Crystal & Space group & Case & Theory & Remark & Result & measured \\
\hline
AlInMg$_2$Sr & I4mm, tetragonal & - & PET-OMAD-S (machine-learned potential) & - & frequency of the lowest Γ-point optical mode (negative values denote imaginary frequencies) 90.08 cm⁻¹ & - \\
Al$_2$PtHf$_6$ & P-62m, hexagonal & -3% biaxial strain in the (11-20) plane, other dimensions held & DFT (PBEsol) & - & frequency of the lowest Γ-point optical mode (negative values denote imaginary frequencies) 82.75 cm⁻¹ & - \\
HgAg$_2$GeS$_3$Te & Cm, monoclinic & - & r2SCAN meta-GGA & - & average bond length from Ag to its 4 closest atoms 2.617 Å & - \\
CaMgHgF6 & Imm2 & - & HSE06 hybrid DFT & doubtful & hole conductivity effective mass (directional harmonic mean) 3.621 m₀ & - \\
Hg3S2Se & Pmn21 & - & LAK & - & calculated E$_g$ 0.00 eV & - \\
CuBC4N4 & P-43m & -4.5% uniaxial strain along [001], other dimensions held & r2SCAN meta-GGA & without LO-TO splitting & highest Γ-point phonon frequency 2351 cm⁻¹ & - \\
Zr$_3$Cd$_2$O$_8$ & C2/m, monoclinic & -1.6% uniaxial strain along [001] & HSE06 hybrid DFT & - & calculated smallest direct gap 5.038 eV & - \\
TiLi$_2$K$_2$Se$_4$ & C222, orthorhombic & +0.75% shear strain between [100] and [001] & HSE06 hybrid DFT & - & calculated smallest direct gap 2.703 eV & - \\
AlRh$_2$Ti & P4/mmm, tetragonal & - & MS-PBEl & - & average DOS within approximately ±0.2 eV of the Fermi level 0.618 states/eV per atom; mean Fermi speed 3.527 10⁵ m/s & - \\
W$_3$Mo$_3$Nb$_2$Ta$_4$ & I4/mmm, tetragonal & - & DFT (PBEsol) & - & average DOS within approximately ±0.4 eV of the Fermi level 0.717 states/eV per atom; Hill-averaged shear modulus G$_H$ 84.57 GPa; VRH Young's modulus 228.1 GPa; highest phonon frequency at q = 0 for the cell used in the calculation 250.0 cm⁻¹; mixing enthalpy with respect to P4/mmm Ta$_2$NbMo$_3$ and P4/mmm Ta$_2$NbW$_3$ 1.398 meV/atom; ν (Hill average) 0.348 & - \\
AlCuPt$_2$ & I4/mmm, tetragonal & - & PET-OMAD-S (machine-learned potential) & - & E$_f$ -0.72 eV atom⁻¹ & - \\
PdNiPt$_4$Fe$_6$ & I4/mmm, tetragonal & - & DFT (PBEsol) & - & average volume per atom 13.0 Å^3/atom & - \\
B1 GaN & - & -2% uniaxial strain along [001] & r2SCAN meta-GGA & - & strain-induced change in total energy 3.312 meV/atom; longitudinal stress in uniaxial tension (+) or compression (−) -5.625 GPa & - \\
PtNiCu$_2$ & P4/mmm, tetragonal & on the lattice of Cu2NiCo & r2SCAN meta-GGA & without LO-TO splitting & highest Γ-point phonon frequency 298 cm⁻¹ & - \\
NbHfSi$_2$As$_2$ & P4mm, tetragonal & - & PET-OMat-S (machine-learned potential) & - & E$_f$ -0.62 eV atom⁻¹ & - \\
ordered Zn$_2$Se$_{0.5}$S$_{0.5}$Po & I-4, tetragonal & - & sX-LDA & - & calculated smallest direct gap 1.074 eV & - \\
Mg4SSe3 & Pm-3m & -1.5% uniaxial strain along [001] & DFT-LDA & - & average volume per atom 18.8 Å^3/atom & - \\
AgBS$_2$ & C2/c, monoclinic & -2% biaxial strain in the (001) plane & HSE06+D3 & without LO-TO splitting & highest Γ-point phonon frequency 852 cm⁻¹ & - \\
RbNiBiF6 & P3 & - & DFT (PBEsol) & - & frequency of the lowest Γ-point optical mode (negative values denote imaginary frequencies) 74.69 cm⁻¹ & - \\
Mg$_3$Cd$_3$S$_2$Se$_4$ & P3m1, trigonal & - & PET-OMat-S (machine-learned potential) & - & B$_0$ 47 GPa & - \\
AlAgRb$_2$Br$_6$ & Fm-3m, cubic & - & r2SCAN meta-GGA & - & E$_f$ -1.51 eV atom⁻¹ & - \\
YLaO$_2$H$_2$ & P-4m2, tetragonal & 1 + 1 superlattice & r2SCAN+D3(BJ) & doubtful & m$_e$* 0.64 m₀ & - \\
akimotoite (MgSiO$_3$) & - & +6.75% shear strain between [11-20] and [0001] & DD-RSH-CAM & - & calculated smallest direct gap 10.43 eV & unstrained MgSiO3 (enstatite, Pbca): band gap 8.8 eV (300 K, normal-incidence specular reflectance) \\
NbScO$_4$ & Pnc2, orthorhombic & on the lattice of AlNbO4 & HSE06 hybrid DFT & - & calculated E$_g$ 4.72 eV & unstrained NbScO4 (monoclinic wolframite-type, P2/c): band gap 4.8 eV (powder, UV-vis diffuse reflectance) \\